GaAl7N8 [Cm]; Boltzmann equation in r2SCAN; κL anisotropy (max/min) at 300 K from the r²SCAN phonon BTE: 1.18; r2SCAN phonon thermal conductivity κph in the direction of poorest heat conduction at 300 K: 125 W/mK; mean relative phonon linewidth at 300 K (BTE, r2SCAN): 0.20 %; isotropic average of the lattice thermal conductivity tensor at 300 K (Boltzmann transport, r2SCAN meta-GGA): 139.12 W/mK
MoAlO4 [C2/m, no. 12]; r2SCAN, quasi-harmonic to first order; r²SCAN orientation-averaged coefficient of linear thermal expansion at 300 K: 4.3 10⁻⁶/K; r²SCAN mean coefficient of linear thermal expansion (CLTE) between 300 and 1000 K: 5.9 10⁻⁶/K; average Grüneisen parameter at 300 K (r2SCAN): 1.10; isochoric temperature derivative of pressure at 300 K from r2SCAN: 3.19 MPa/K
β-NiO2H2; HSE06+D3; ω_max(Γ) in HSE06 without LO-TO splitting: 3854 cm⁻¹; HSE06 IR intensity ratio I_max/ΣI: 55 %; band strength A of the most intense infrared absorption with the HSE06 hybrid functional: 1040 km/mol per formula unit; total IR intensity per unit volume (HSE06): 50.46 km/mol per Å³; ν (strongest IR line, HSE06): 534 cm⁻¹; vs measured: highest zone-centre phonon = 3634 cm⁻¹ (powder, FTIR spectroscopy)
BeCoFe [I4mm, no. 107]; DFT-r2SCAN; max. atomic moment: 2.86 μB; Js: 1.67 T; magnitude of the spin polarization at the Fermi level: 53 %; E(lowest non-FM order) − E(FM): 53 meV per magnetic atom